Computed values

compound, symmetry, system, method, volume [Å³/atom], expt.
GeSi2N4, P2_1/m, -0.5% (010) biaxial strain, GFN1-xTB (tight binding), 12, -
GeZrO3, Pm-3m, at 6 GPa, PET-OMat-S (machine-learned potential), 14, -
SnSiO4, Pmn21, +0.75% biaxial strain in the (100) plane, PBEsol, 10, -
cubic SrSnO3, Pm-3m, at 2.5 GPa, rigid-ion Morse (force field), 13, SrSnO3 (Pnma) at ambient pressure: volume = 13.13 Å³/atom (diffraction)
Ta6CN2, C2/m, -, r2SCAN, 14, -
MnCoPt2Ni4, Pmm2, -, PBE, 13, -
hexagonal TiB2, -, at p = 16 GPa, PBEsol, 8, TiB2 (P6/mmm) at ambient pressure: volume = 8.55 Å³/atom (diffraction)
brizziite (NaSbO3), -, -1.2% (0001) biaxial strain, PET-OMAD-S (machine-learned potential), 13, unstrained NaSbO3 (R-3): volume = 12.92 Å³/atom (diffraction)